DFT results

We ran DFT (LDA) on AuCu3-type YIn3 (Pm-3m) (-3% biaxial strain in the (001) plane) and found that its near-Fermi-level density of states (DOS, window half-width ≈ 0.2 eV) is 0.452 states/eV per atom, its strain-induced change in total energy is 19.88 meV per atom and its ⟨σ∥⟩ (tension positive) is -4.490 GPa. We ran LDA (VWN) on TiTaNb₂ (P4mm) and found that its near-Fermi-level density of states (DOS, window half-width ≈ 0.2 eV) is 1.634 states/eV per atom and its mean Fermi speed is 3.834 10⁵ m/s. We ran DFT-PBE on rock-salt tantalum carbide (-1.6% biaxial strain in the (001) plane) and found that its near-Fermi-level density of states (DOS, window half-width ≈ 0.2 eV) is 0.312 states/eV per atom, its mean Fermi speed is 9.591 10⁵ m/s, its strain-induced change in total energy is 15.21 meV per atom and its ⟨σ∥⟩ (tension positive) is -13.84 GPa. When Mo₃Ni (Pm3̄m) is calculated with DFT-r2SCAN, the near-Fermi-level density of states (DOS, window half-width ≈ 0.2 eV) is 0.777 states/eV per atom and the mean Fermi speed is 5.478 10⁵ m/s. We ran BLYP on Zr₂CN (R3m) and found that its near-Fermi-level density of states (DOS, window half-width ≈ 0.2 eV) is 0.426 states/eV per atom and its mean Fermi speed is 4.172 10⁵ m/s. When CsCl-type YZn (-3% uniaxial strain along [001]) is calculated with DFT-PBEsol, the near-Fermi-level density of states (DOS, window half-width ≈ 0.2 eV) is 1.134 states/eV per atom, the mean Fermi speed is 2.868 10⁵ m/s, the free-carrier plasma energy averaged over all directions is 3.933 eV, the ħω_p,ab is 4.124 eV, the intraband plasma frequency ωp (E ∥ c) is 3.520 eV and the direction-averaged ρλ is 11.60 10⁻¹⁶ Ω m². When HfNbSi (P3m1) is calculated with revPBE, the near-Fermi-level density of states (DOS, window half-width ≈ 0.2 eV) is 0.611 states/eV per atom and the mean Fermi speed is 4.498 10⁵ m/s. We ran DFT-PBE on TiW₇ (Im3̄m) (remark: doubtful) and found that its near-Fermi-level density of states (DOS, window half-width ≈ 0.2 eV) is 0.400 states/eV per atom. We ran optB88-vdW on TiNbC (R3m) and found that its near-Fermi-level density of states (DOS, window half-width ≈ 0.2 eV) is 0.767 states/eV per atom and its mean Fermi speed is 3.187 10⁵ m/s. When C15 HfZn2 (Fd-3m) is calculated with DFT-PBEsol, the near-Fermi-level density of states (DOS, window half-width ≈ 0.2 eV) is 1.124 states/eV per atom, the free-carrier plasma energy averaged over all directions is 3.936 eV and the direction-averaged ρλ is 9.342 10⁻¹⁶ Ω m². When TiCuAl (I4mm) is calculated with DFT-PBEsol, the near-Fermi-level density of states (DOS, window half-width ≈ 0.2 eV) is 0.723 states/eV per atom, the mean Fermi speed is 2.978 10⁵ m/s, the Hill shear modulus is 68.26 GPa, the Young's modulus (Voigt–Reuss–Hill average) is 175.0 GPa, the single-crystal elastic constant C11 is 182.7 GPa and the single-crystal elastic constant C12 is 104.4 GPa. We ran DFT-PBEsol on TaNbB₂ (P4/mmm) and found that its near-Fermi-level density of states (DOS, window half-width ≈ 0.2 eV) is 0.201 states/eV per atom, its mean Fermi speed is 5.605 10⁵ m/s, its Hill shear modulus is 170.2 GPa, its Young's modulus (Voigt–Reuss–Hill average) is 418.8 GPa, its single-crystal elastic constant C11 is 472.1 GPa and its single-crystal elastic constant C12 is 215.2 GPa. We ran PBE+SOC on Nb (Im-3m) and found that its near-Fermi-level density of states (DOS, window half-width ≈ 0.2 eV) is 1.569 states/eV per atom, its mean Fermi speed is 5.405 10⁵ m/s, its free-carrier plasma energy averaged over all directions is 8.999 eV and its direction-averaged ρλ is 3.989 10⁻¹⁶ Ω m². Measurements on it find a plasma energy of 7.21 eV (from infrared Drude fit, optical) and a product of resistivity and mean free path of 3.7 10⁻¹⁶ Ω m² (the empirical constant of Goodman and Kuhn). We ran revTPSS on α-titanium and found that its near-Fermi-level density of states (DOS, window half-width ≈ 0.2 eV) is 1.019 states/eV per atom and its mean Fermi speed is 2.862 10⁵ m/s. We ran DFT-r2SCAN on YAu (Pm3̄m) (on the lattice of YCu) and found that its near-Fermi-level density of states (DOS, window half-width ≈ 0.2 eV) is 0.515 states/eV per atom, its mean Fermi speed is 7.000 10⁵ m/s, its Hill shear modulus is 41.97 GPa, its Young's modulus (Voigt–Reuss–Hill average) is 115.0 GPa, its single-crystal elastic constant C11 is 186.6 GPa and its single-crystal elastic constant C12 is 126.8 GPa. When hexagonal WC (P-6m2) (-2.4% uniaxial strain along [0001]) is calculated with DFT-r2SCAN, the near-Fermi-level density of states (DOS, window half-width ≈ 0.2 eV) is 0.144 states/eV per atom, the strain-induced change in total energy is 18.41 meV per atom and the uniaxial stress (tension positive) is -23.61 GPa. We ran PBE+SOC on fcc silver and found that its near-Fermi-level density of states (DOS, window half-width ≈ 0.2 eV) is 0.268 states/eV per atom and its mean Fermi speed is 14.23 10⁵ m/s. We ran DFT-r2SCAN on CaNi₂Si₂ (I4/mmm) and found that its near-Fermi-level density of states (DOS, window half-width ≈ 0.2 eV) is 0.544 states/eV per atom. When lithium metal (Fm3̄m) is calculated with WC, the near-Fermi-level density of states (DOS, window half-width ≈ 0.2 eV) is 0.490 states/eV per atom, the mean Fermi speed is 8.024 10⁵ m/s, the free-carrier plasma energy averaged over all directions is 6.696 eV and the direction-averaged ρλ is 9.318 10⁻¹⁶ Ω m². In the lab, Li (Im-3m) shows a plasma energy of 6.4 eV (by fitting optical data). When NaAu₂Sb (Fm3̄m) is calculated with PBEsol+SOC, the near-Fermi-level density of states (DOS, window half-width ≈ 0.2 eV) is 0.332 states/eV per atom and the mean Fermi speed is 7.158 10⁵ m/s. When D022 VAl3 (I4/mmm) (at 12 GPa) is calculated with DFT-r2SCAN (remark: doubtful), the near-Fermi-level density of states (DOS, window half-width ≈ 0.2 eV) is 0.142 states/eV per atom. We ran DFT-PBE on O3-NaTiO2 (R-3m) and found that its near-Fermi-level density of states (DOS, window half-width ≈ 0.2 eV) is 0.534 states/eV per atom and its mean Fermi speed is 2.910 10⁵ m/s. We ran DFT-PBE on TiAgAl₂ (I4̄m2) and found that its near-Fermi-level density of states (DOS, window half-width ≈ 0.2 eV) is 0.789 states/eV per atom and its mean Fermi speed is 3.724 10⁵ m/s. We ran DFT-PBEsol on AuAg₂In (P3m1) and found that its near-Fermi-level density of states (DOS, window half-width ≈ 0.2 eV) is 0.211 states/eV per atom, its Hill shear modulus is 25.49 GPa, its Young's modulus (Voigt–Reuss–Hill average) is 70.82 GPa, its single-crystal elastic constant C11 is 133.8 GPa, its single-crystal elastic constant C12 is 93.81 GPa and its single-crystal elastic constant C13 is 87.38 GPa.